DFT results

Cd3HgSe4 (Pm) by Stillinger-Weber (force field) -> average volume per atom 27.8 Å³/atom
lead zirconate (PbZrO3) (Amm2), at 1.5 GPa by r2SCAN -> theoretical band-gap energy 3.09 eV
WTi2ZrN4 (P2/m), on the lattice of CrTi2ZrN4 by PBEsol -> DOS near E_F (about ±0.2 eV) 0.397 states/eV per atom
Mg2Zn3O5 (C2/m), +4.5% shear strain between [010] and [100] by PBE -> nearest-neighbor distance averaged over all atoms 2.127 Å, minimum first-shell distance around Zn 2.140 Å, largest Zn–ligand distance in the first coordination shell 2.203 Å
Ba2OS (R-3m), +2% biaxial strain in the (0001) plane by PBEsol (remark: doubtful) -> total (electronic + ionic) dielectric constant 53.7
CdZnO2 (P3m1) by r2SCAN -> theoretical band-gap energy 0.36 eV
SrAl2ZrO6 (P4/mmm) by PBEsol -> lowest optical phonon frequency at Γ (imaginary shown as negative) -247.0 cm-1
WZ aluminum arsenide by GW (G0W0 from PBE) -> theoretical band-gap energy 2.30 eV; vs measured: AlAs (zinc blende, F-43m): band gap = 2.1 eV (photoresponse of surface barrier contact)
Al5PAs4 (R3m), +1% biaxial strain in the (0001) plane by revTPSS -> hole conductivity effective mass (directional harmonic mean) 0.279 m₀, elastic strain energy 2.275 meV atom⁻¹, half-trace of the in-plane stress tensor (compression negative) 1.613 GPa
MoTe2, sheet by LDA -> valence band maximum below the vacuum level 5.15 eV
YScAlN3 (Imm2) by MACE-MPA-0+D3(BJ) (machine-learned potential) -> formation energy from the elements -1.59 eV/atom
Ga5C3N (P63mc) by PET-OMat-S (machine-learned potential) -> G_H 91.80 GPa, Young's modulus (Voigt–Reuss–Hill average) 222.3 GPa, C11 284.9 GPa, C12 89.68 GPa, C13 48.26 GPa, C33 225.9 GPa
SnCuO2 (Cm) by LDA -> average volume per atom 13.7 Å³/atom
InAl3N4 (P3m1), at 6 GPa by PBEsol -> average volume per atom 11.3 Å³/atom
Al4PAs3 (Cm), -1.5% biaxial strain in the (001) plane by PBEsol -> conduction-band effective mass 0.34 m₀
TiSTe (P-6m2) by PBE -> total magnetic moment per atom 0.03 Bohr magnetons per atom